According to HSEsol, trigonal Cs2AlH3 [P-3m1] has a computed VBM–CBM gap of 0.93 eV.
According to r2SCAN meta-GGA, cubic Co2TiIn [Fm-3m] has a ρ of 8.29 g/cm^3, a formation energy with respect to competing phases of -25 meV per atom, a cohesive energy (E_coh) of 4.40 eV per atom and a N(E_F) of 0.30 per eV per atom.
At the r2SCAN meta-GGA level, tetragonal caesium pentazolate [I4cm] shows a ρ of 3.15 g/cm^3, a formation energy with respect to competing phases of 120 meV per atom and a cohesive energy (E_coh) of 4.11 eV per atom.
At the r2SCAN meta-GGA level, tetragonal BaPbTi2O6 [P4mm] shows an atomic volume of 13.0 Å³/atom.
According to r2SCAN+U, AgMoF8 [P21] has a ρ of 3.29 g/cm^3 and a formation energy with respect to competing phases of 39 meV per atom.
At the r2SCAN+U level, monoclinic MgMn2Fe3O8 [Cm] shows a magnetic moment of 1.00 μ_B/atom.
According to r2SCAN meta-GGA, hexagonal Mg2Ni3Bi [P63/mmc] has an E_form of -0.07 eV per atom.
According to HSE06 hybrid DFT, orthorhombic europium dihydride [Pnma] has a Heyd–Scuseria–Ernzerhof (HSE06) energy gap E_g of 1.74 eV. Measurements on EuH2 (Pnma) find a band gap of 1.85 eV (optical absorption).
At the r2SCAN+U level, Rb2Na4O3 [P-3m1] shows an atomic volume of 19.1 Å³/atom.
According to DFT (PBE), orthorhombic calcium magnesium silicide [Pnma] has an E_form of -0.44 eV per atom.
According to DFT (PBE), tetragonal zinc carbodiimide [I-42d] has an E_form of -0.05 eV per atom.
According to r2SCAN+rVV10, monoclinic Ba(OH)2·H2O [Cm] has an atomic volume of 10.0 Å³/atom.
At the r2SCAN meta-GGA level, rhombohedral AgSbCl6 [R-3] shows an atomic volume of 25.9 Å³/atom.
According to r2SCAN+U, tetragonal MnPdF4 [I41md] has a maximum atomic magnetic moment μ_max of 4.24 μB, a spontaneous magnetization of 0.00 T and a magnetic energy difference ΔE = E_other − E_FM (lowest-energy other order) of -69 meV per magnetic atom.
At the DFT (PBE) level, tetragonal TiNb2 [P4/mmm] shows a computed VBM–CBM gap of 0.00 eV.
At the r2SCAN meta-GGA level, tetragonal Ca5Mg4In [P4/mmm] shows a ρ of 2.24 g/cm^3, a formation energy with respect to competing phases of 47 meV per atom, a cohesive energy (E_coh) of 2.15 eV per atom and a N(E_F) of 0.72 per eV per atom.
According to DFT (PBE), Mg2Au [Pnma] has an atomic volume of 19.5 Å³/atom. When it is measured, the volume is 19.01 Å³/atom (diffraction).
According to DFT (PBE), Ta3Co5B2 [P4/mbm] has a ρ of 12.44 g/cm^3, a formation energy with respect to competing phases of 76 meV per atom, a cohesive energy (E_coh) of 6.60 eV per atom and a N(E_F) of 0.91 per eV per atom.
According to r2SCAN meta-GGA, LiPF6 [Cmc21] has an E_form of -2.92 eV per atom. When LiPF6 (R-3) is measured, the formation enthalpy is -2296 kJ/mol, or -2.975 eV/atom (298.15 K).
At the r2SCAN meta-GGA level, hexagonal Hf3V3Ga2B [P-62m] shows an E_form of -0.46 eV per atom.
At the r2SCAN meta-GGA level, rhombohedral MgPoF6 [R-3] shows a magnetic moment of 0.00 μ_B/atom.
At the r2SCAN meta-GGA level, tetragonal UTa4C5 [I4/m] shows a ρ of 14.27 g/cm^3, a formation energy with respect to competing phases of 43 meV per atom, a cohesive energy (E_coh) of 8.15 eV per atom and a N(E_F) of 0.40 per eV per atom.
At the r2SCAN meta-GGA level, hexagonal Y2MnCo3 [P6/mmm] shows an E_form of -0.01 eV per atom.
According to DFT (PBE), SrZnSbF [P4/nmm] has a magnetic moment of 0.00 μ_B/atom.